Simulation summary

| Compound | Symmetry | System | observed | Theory | Result |
|---|---|---|---|---|---|
| hcp hafnium | P63/mmc | - | volume 22.35 Å³/atom (diffraction) | r2SCAN meta-GGA | volume 22.3 Å³ per atom |
| ZrNb7N8 | P2/m | - | - | DFT (PBEsol) | lattice constant a 5.397 Å; lattice constant b 3.105 Å; lattice constant c 10.32 Å; density 8.317 g/cm³; mean distance to the nearest neighbour 2.165 Å; β of the conventional cell 99.69 ° |
| BiTe | P-3m1 | -3% biaxial strain in the (0001) plane, other dimensions held | - | PET-MAD-S 1.6+D3(BJ) (machine-learned potential) | energy relative to the unstrained cell 16.29 meV/atom; mean in-plane stress, positive in tension -2.660 GPa |
| orthorhombic InAlAsP | Pmm2 | -1% uniaxial strain along [100] | - | PBE0@PBE | calculated band gap 2.21 eV |
| rhombohedral MgZn4O5 | R3m | - | - | MACE-MPA-0 (machine-learned potential) | elastic constant C44 37.07 GPa |
| trigonal SnSi3C4 | P3m1 | +2% biaxial strain in the (0001) plane | - | GFN1-xTB (tight binding) | volume 12.1 Å³ per atom |
| PbS | F-43m | - | PbS (Fm-3m): band gap 0.42 eV (300 K) | GW (G0W0 from PBE) | calculated band gap 1.14 eV |
| tetragonal W4NS | I-4m2 | on the lattice of W4CS | - | AM05 | density of states within about 0.2 eV of the Fermi level 0.851 states/eV per atom |